Simulation summary

Li<sub>4</sub>AgI<sub>5</sub> (I4/mmm, No. 139)
functional: r2SCAN
calculated energy gap: 2.11 eV

GeTi<sub>3</sub>O<sub>8</sub> (C2, No. 5)
functional: PBEsol
V/N: 23.4 A^3/atom

Sr<sub>2</sub>MnS<sub>4</sub> (I4/mmm, No. 139), +1.2% (001) biaxial strain
functional: PBEsol
strain component in the direction normal to (001): -0.789 %

fcc gallium
functional: MACE-MPA-0 (machine-learned potential)
V/N: 18.8 A^3/atom
measured: Ga (Cmcm): volume = 18.63 Å³/atom (220 K, diffraction)

ZrTiO4 (P21212), -1% biaxial strain in the (010) plane
functional: PET-OMat-S (machine-learned potential)
energy relative to the unstrained structure: 2.270 meV atom⁻¹
average in-plane normal stress (+ tensile, − compressive): -3.205 GPa

Cd3S2Se (P3m1), -3% biaxial strain in the (10-10) plane
functional: PBE0@PBE
calculated E<sub>g</sub>^dir: 2.367 eV

AlN (aluminum nitride) (Fm-3m, No. 225), +2% (111) biaxial strain
functional: PBE
V/N: 8.7 A^3/atom
measured: unstrained AlN (P63mc): volume = 10.43 Å³/atom (diffraction)

Sr<sub>2</sub>RhO<sub>4</sub> (distrontium rhodate) (I4/mmm, No. 139)
functional: LDA
remark: doubtful
V/N: 13.0 A^3/atom

B<sub>6</sub>P<sub>5</sub>N (Cm, No. 8)
functional: r2SCAN
hole eff. mass (directional harmonic avg.): 0.298 mₑ

LuTaCl<sub>8</sub> (P2, No. 3)
functional: PBEsol
remark: doubtful: it includes the strain energy of another functional's geometry
ΔE<sub>f</sub>: -1.81 eV atom⁻¹

ScIn<sub>2</sub>YN<sub>4</sub> (C2/m, No. 12)
functional: r2SCAN
ρ: 6.770 g/cm³
⟨d<sub>NN</sub>⟩: 2.306 Å
unit cell dimension a: 10.78 Å
b-axis length: 3.341 Å
lattice constant c: 5.805 Å
conventional-cell β: 100.2 degrees

Nb<sub>2</sub>VRe (P2/m, No. 10)
functional: PET-OMat-S (machine-learned potential)
ΔE<sub>f</sub>: -0.12 eV atom⁻¹

CdSn<sub>3</sub>O<sub>4</sub>, atomically thin sheet, in the unit cell of PbSn<sub>3</sub>O<sub>4</sub>
functional: r2SCAN
remark: doubtful
ionization potential (IP): 4.62 eV

LiAl (lithium aluminide) (Fd-3m, No. 227), in the unit cell of LiGa
functional: AM05
mean density of states in a window of roughly ±0.2 eV centred on E<sub>F</sub>: 0.176 states/eV per atom
avg. Fermi velocity v<sub>F</sub>: 5.264 10⁵ m/s

RbLaPdO<sub>3</sub> (Imm2, No. 44)
functional: PBEsol
ρ: 6.710 g/cm³
⟨d<sub>NN</sub>⟩: 2.161 Å
unit cell dimension a: 3.704 Å
b-axis length: 4.008 Å
lattice constant c: 12.63 Å
average distance from the La site to its 3 nearest neighbors: 2.382 Å

Zn<sub>2</sub>GeSiN<sub>4</sub> (Pc, No. 7)
functional: SevenNet-0 (machine-learned potential)
remark: without LO-TO splitting
ω<sub>max</sub>(Γ): 816 cm⁻¹